Computed values

PBEsol run on TiAl3-type Ga3Ta finished: volume = 15.4 Å³/atom; vs lab value: volume = 16.05 Å³/atom (diffraction)
r2SCAN+rVV10 run on CuInSnTe4 (I-4, #82) finished: volume = 32.5 Å³/atom